Simulation summary

## rhombohedral InSnTe in No. 166
PET-OMAD-S+D3(BJ) (machine-learned potential) results
cell volume per atom: 33.5 Å3/atom

## GdNiPd3In in R3m
r²SCAN results
cell volume per atom: 17.2 Å3/atom

## monoclinic Ca₄Ru₂CoIrSn₈ in No. 8
r²SCAN results
cell volume per atom: 22.0 Å3/atom

## cubic Pd₂ZnIn in No. 225
LDA results
cell volume per atom: 15.0 Å3/atom

## monoclinic TeO₃ (tellurium trioxide) in No. 12
PET-MAD-S 1.6+D3(BJ) (machine-learned potential) results
cell volume per atom: 13.9 Å3/atom
experiment: TeO3 (R-3c): volume 11.27 Å³/atom (diffraction)

## tetragonal B₂CS in No. 122
r2SCAN+rVV10 results
cell volume per atom: 8.8 Å3/atom

## trigonal Ga₃NPSb in No. 156
r2SCAN+SOC results
cell volume per atom: 19.8 Å3/atom

## triclinic CoNi₃Pt₄ in No. 1
EAM (force field) results
cell volume per atom: 12.7 Å3/atom

## cubic BeZn₃Te₄ in No. 215
SCAN+rVV10 results
cell volume per atom: 26.3 Å3/atom

## rhombohedral Zn₂TaNb₃N₈ in No. 166
MACE-MPA-0 (machine-learned potential) results
cell volume per atom: 12.1 Å3/atom

## Heusler ScCu₂Ga
r²SCAN results
cell volume per atom: 14.4 Å3/atom
experiment: volume 14.59 Å³/atom (diffraction)

## trigonal SrRuFeO₆ in No. 149
r²SCAN results
cell volume per atom: 13.1 Å3/atom

## orthorhombic Mg₂PtS₄ in No. 74
PBEsol results
cell volume per atom: 19.7 Å3/atom

## Tl5Br4I in C2/m
r²SCAN results
cell volume per atom: 38.4 Å3/atom

## triclinic Cu₄Hg₂Si₂Te₅S₃ in No. 1
PET-MAD-S 1.6+D3(BJ) (machine-learned potential) results
cell volume per atom: 24.3 Å3/atom

## tetragonal TbTi₂Ga₄ in No. 139
PET-OMat-S (machine-learned potential) results
cell volume per atom: 17.9 Å3/atom

## orthorhombic YNiAlGa in No. 36
HISS results
cell volume per atom: 17.3 Å3/atom

## cubic ScNi in No. 221
PBEsol results
cell volume per atom: 15.2 Å3/atom
experiment: volume 15.94 Å³/atom (diffraction)

## triclinic Cu₃AgCd₂Ge₂Se₄Te₄ in No. 1
PET-MAD-S 1.6+D3(BJ) (machine-learned potential) results
cell volume per atom: 26.1 Å3/atom

## RbInBiH in P3m1
PBEsol results
cell volume per atom: 30.2 Å3/atom

## monoclinic Al₅N₃As₂ in No. 5
PET-MAD-S 1.6 (machine-learned potential) results
cell volume per atom: 14.3 Å3/atom

## ScVO4 in Cmcm
HSE06 results
cell volume per atom: 13.1 Å3/atom
experiment: ScVO4 (I41/amd): volume 11.72 Å³/atom (diffraction)

## VCu2 in I4/mmm
r2SCAN+D3(BJ)-ATM results
cell volume per atom: 11.9 Å3/atom

## MoPAs in C2/m
PET-OMat-S (machine-learned potential) results
cell volume per atom: 15.8 Å3/atom